| Crystal | Symmetry | System | Theory | Remark | Result | experimental value |
|---|---|---|---|---|---|---|
| RbDyMgSe3 | Cmcm | - | r2SCAN | - | formation energy per atom -1.82 eV per atom | - |
| Bi3PdTa12O36 | P1 | - | HSEsol | - | formation energy per atom -2.60 eV per atom | - |
| AgZnGaS3 | Cm | - | a fit to the RPA's screening (on r2SCAN's bands) | - | range-separation parameter of the model dielectric function 1.28 Å⁻¹ | - |
| Hf3FeN | Cmcm | (131) slab | r2SCAN | - | surface energy γ 2.19 J m⁻² | - |
| U2Al | P6/mmm | (20-21) slab | r2SCAN | - | surface energy γ 1.40 J m⁻² | - |
| Pd7Se2 | P2_1/c | - | r2SCAN | - | volume 15.8 A^3/atom | volume = 15.45 Å³/atom (diffraction) |
| MoSi2-type Zr2Pd | I4/mmm | - | r2SCAN+rVV10 | - | formation energy per atom -0.49 eV per atom | - |
| Ba3TeO6 | R-3 | - | r2SCAN | - | calculated electronic band gap 4.21 eV | - |
| 27R-SiC | R3m | (11-20) surface | r2SCAN | - | ionization potential (IP) 5.58 eV | SiC (cubic, F-43m): ionisation energy = 7 eV (photoemission threshold) |
| wolframite-type magnesium molybdate | P2/c | Li_i center | the study of a defect (r2SCAN, against HSE06's band edges, with one trapped carrier's self-interaction removed) | - | defect formation energy at mid-gap under the most favorable growth conditions -0.50 eV; interstitial formation energy at mid-gap (elemental reference) -3.04 eV | - |
| Ni3Sn | Pmmn | - | r2SCAN | - | shear modulus of elasticity 67 GPa; Young modulus 179 GPa | - |
| KTaO3 | Pnma | (031) surface | r2SCAN | perhaps lowered by a distortion | surface energy γ 0.23 J m⁻² | - |
| TaRu2Pt | P4/mmm | (221) slab | r2SCAN | - | work function φ 4.58 eV | - |
| PNF2 | Cmc2_1 | Si_P center | r2SCAN+rVV10, against HSE06's band edges | - | ionisation energy of the defect's deepest level with respect to the closer band edge 2.95 eV; energy of the defect's acceptor level (E_VBM = 0) 2.95 eV; classical barrier for nonradiative carrier capture 2.82 eV; acceptor-related emission peak energy 3.58 eV | - |
| Ca3SbN | Pm-3m | neutral N vacancy, N-rich | r2SCAN | - | energy of formation 3.21 eV | - |
| LiCd2InS4 | Pmn2_1 | - | HSE06 | - | calculated smallest valence-to-conduction band separation at the same k-point 2.78 eV; calculated fundamental gap including spin–orbit effects 2.76 eV | - |
| SrGa2O4 | Pnma | - | r2SCAN | - | formation energy per atom -2.35 eV per atom | - |
| BiGaTeO6 | P312 | (0001) slab, atoms: as cut, against: SiC | r2SCAN | - | IE (semilocal DFT) 3.92 eV; electron affinity (semilocal DFT) 1.04 eV | - |
| Sc2Rh6P | Fm-3m | interstitial He | r2SCAN | - | binding energy of a single interstitial He atom -3.18 eV; relaxation volume of one He interstitial 8.0 Å^3; change in total magnetic moment of the cell on adding one He atom 0.00 Bohr magnetons | - |
| SrCaZn2As3 | C2/m | Li_i center | the study of a defect (r2SCAN, against HSE06's band edges) | - | defect formation energy at mid-gap under the most favorable growth conditions 0.60 eV; interstitial formation energy at mid-gap (elemental reference) -0.51 eV | - |
| CuSbTe | Pnma | (201) surface | r2SCAN | - | surface energy γ 0.36 J m⁻² | - |
| Cs12MnIr3F28 | Immm | - | HSE06 | - | calculated electronic band gap 2.20 eV | - |
| Bi8CuIn3Nb4O28 | P1 | - | r2SCAN | - | crystal density 7.69 g/cm^3; ΔE vs. competing phases 23 meV/atom; cohesive energy per atom 4.94 eV per atom | - |
| Cs8Cu16V7WSe32 | P1 | - | r2SCAN+rVV10 | - | crystal density 5.16 g/cm^3; ΔE vs. competing phases 10 meV/atom; cohesive energy per atom 3.97 eV per atom | - |
| Zr3GeO8 | I-42m | wavelength: 589 | HSE06 with independent particles, at long wavelengths | - | zero-frequency refractive index n(0) from HSE06 bands in the IPA 2.05; static birefringence Δn (HSE06, IPA) 0.062 | - |
| ThOs2Ge2 | I4/mmm | (103) slab | PBEsol | - | surface energy γ 1.61 J m⁻² | - |
| MnFeCoGe | F-43m | - | the study of a magnetic slab (r2SCAN) | - | surface enhancement of the magnetic moment of the most magnetic element 0.52 Bohr magnetons | - |
| monoclinic lanthanum tantalate | P2_1/c | - | HSE06 (on a learned potential's structures, which DFT didn't relax again where its forces were small, with any size correction from that potential's own relaxations, and in HSE06's lattice) | - | HSE06 diffusion barrier for interstitial copper along the most favourable path 0.398 eV | - |
| Nb3WSe8 | P63/mmc | - | r2SCAN+rVV10 | - | formation energy per atom -0.89 eV per atom | - |
| CaMg24Zn7Te32 | P-43m | - | HSEsol | - | magnetic moment 0.00 μB per atom | - |
| ordered HgSn0.5Si0.5P2 | I-4 | (211) slab | r2SCAN+rVV10 | - | surface energy γ 0.78 J m⁻² | - |
| TiZn16Ge15As8P24 | P1 | - | r2SCANh | - | formation energy per atom -0.29 eV per atom | - |